Simulation summary

Task: estimate the GGA-PBE result for Li1 Ni6 P4 in P-6m2, hexagonal.
Answer: ΔEf -0.55 eV per atom

Q: What does DFT-LDA give for Al1 As1 B1 N1 in P-6m2, hexagonal?
A: The conduction-band effective mass is 0.14 m_e.

Task: estimate the optB88-vdW result for monoclinic NbTe2 in C2/m, monoclinic.
Answer: mean density of states in a window of roughly ±0.2 eV centred on EF 0.457 states/eV per atom

Q: What does GGA-PBEsol give for Ag1 Al1 Ca1 Li1 in F-43m, cubic (at a pressure of 2.5 GPa)?
A: The unit cell dimension a is 6.650 Å, the mass per unit volume is 4.108 g cm⁻³, the mean NN distance is 2.879 Å, the shortest Li nearest-neighbour distance is 2.879 Å, the distance from lithium to the furthest atom in its first coordination sphere is 2.879 Å and the volume change is -4.681 %.

Q: What does GGA-PBE give for ordered Cd0.875Zn0.125Se in P3m1, trigonal?
A: The mean atomic volume is 29.3 Å3/atom.

When ZnO (wurtzite, P63mc) is measured, the electron mass is 0.27 m_e.
Task: estimate the r²SCAN result for ZnO in P42/mnm.
Answer: conduction-band effective mass 0.20 m_e

Q: What does PET-OMat-S (machine-learned potential) give for Be1 S4 Zn3 in P3m1, trigonal (under biaxial strain of +1% in the (11-20) plane)?
A: The total energy per atom referenced to zero strain is 1.719 meV atom⁻¹ and the mean in-plane normal stress in the tension-positive convention is 1.445 GPa.

Task: estimate the GGA-PBE result for CoNiSi2 in Pmn21 (+2% biaxial strain in the (100) plane, other dimensions held).
Answer: mean density of states in a window of roughly ±0.2 eV centred on EF 0.390 states/eV per atom and mean in-plane normal stress in the tension-positive convention 7.416 GPa

Q: What does GGA-PBE give for orthorhombic NiGe (+2% biaxial (010) strain at constant perpendicular cell length)?
A: The mean density of states in a window of roughly ±0.2 eV centred on EF is 0.354 states/eV per atom, the total energy per atom referenced to zero strain is 8.950 meV atom⁻¹ and the mean in-plane normal stress in the tension-positive convention is 5.355 GPa.

Task: estimate the PET-OMat-S (machine-learned potential) result for ordered Mg0.5Zn0.5O in P-4m2, tetragonal.
Answer: lowest optical phonon frequency at Γ (imaginary shown as negative) 109.7 cm^-1

Task: estimate the AM05+U result for Al1 Cu1 O6 Ti2 in R3, rhombohedral (under biaxial strain of -0.75% in the (0001) plane).
Answer: calculated band gap 2.15 eV

Q: What does TPSS give for ordered SnS0.5Se0.5 in Pmc2_1, orthorhombic (remark: doubtful: it includes the strain energy of another functional's geometry)?
A: The total-energy difference E − E(ordered Pmn21) is 1.682 meV atom⁻¹.

When Ga0.5Al1.5O3 (alloy, R-3c) is measured, the band gap is 7.88 eV (film, XPS energy-loss onset).
Task: estimate the HSE06@PBE result for ordered Ga0.5Al1.5O3 in R3, rhombohedral (uniaxial [0001] strain of +3%).
Answer: calculated band gap 6.41 eV

Task: estimate the HSE06@PBE result for Ga5AlN6 in Cm (-3.6% biaxial strain in the (001) plane, other dimensions held).
Answer: calculated band gap 4.10 eV

Q: What does r²SCAN give for YGa3 in Pm-3m (remark: without LO-TO splitting)?
A: The highest-frequency Γ mode without LO–TO splitting is 212 cm^-1.

Task: estimate the GGA-PBEsol result for a 2D form of Mo1 S1 Se1.
Answer: electron affinity χ 4.00 eV

Task: estimate the GGA-PBEsol result for ordered Hf0.6Zr0.4O2 in I4/mmm, tetragonal.
Answer: ΔEf -3.58 eV per atom

Q: What does PET-OMat-S (machine-learned potential) give for Mo1 Nb3 Se8 in Pmm2, orthorhombic (remark: doubtful: it includes the strain energy of another functional's geometry)?
A: The ΔEf is -0.79 eV per atom.

As measured, unstrained Fe3Ga (Fm-3m) has an ordered moment of 2.18 μB (for Fe, 298 K, site D).
Q: What does LAK give for L12 Fe3Ga in Pm-3m, cubic (uniaxial [001] strain of -0.8%)?
A: The mean density of states in a window of roughly ±0.2 eV centred on EF is 0.463 states/eV per atom, the Fermi velocity averaged over the Fermi surface is 4.217 10⁵ m/s, the spin polarization near EF is -23.71 % and the maximum spin magnetic moment on a single atom is 2.697 Bohr magnetons.

Q: What does DFT-LDA give for tetragonal GeO2 (under +1.5% shear between [110] and [001])?
A: The conduction-band effective mass is 0.26 m_e.

Task: estimate the r²SCAN result for La1 Na1 O6 Sn2 in Fm-3m, cubic (at a pressure of 10 GPa).
Answer: unit cell dimension a 7.929 Å, mass per unit volume 6.599 g cm⁻³, mean NN distance 2.147 Å, shortest Na nearest-neighbour distance 2.803 Å, distance from sodium to the furthest atom in its first coordination sphere 2.803 Å and volume change -4.916 %

Q: What does DFT-LDA give for MoSeTe in P3m1 (remark: doubtful: it includes the strain energy of another functional's geometry)?
A: The energy measured from that of the P-6m2 ordering with an unlike-pair fraction of 0% is -0.809 meV atom⁻¹.

Task: estimate the GGA-PBEsol result for O6 Si2 Ti1 in C2, monoclinic (under biaxial strain of -1% in the (100) plane) (remark: without LO-TO splitting).
Answer: highest-frequency Γ mode without LO–TO splitting 1084 cm^-1

Measurements on Ge0.2Si0.8 (alloy, Fd-3m) find a Young's modulus of 141 GPa (polycrystal, n-type, ball milled, spark plasma sintered, nanoindentation).
Task: estimate the GFN1-xTB (tight binding) result for ordered Ge0.2Si0.8 in R-3m, rhombohedral.
Answer: Voigt–Reuss–Hill shear modulus 43.53 GPa, polycrystalline Young's modulus (Hill) 111.0 GPa, C11 147.3 GPa, C12 53.86 GPa, C13 45.85 GPa and C33 154.6 GPa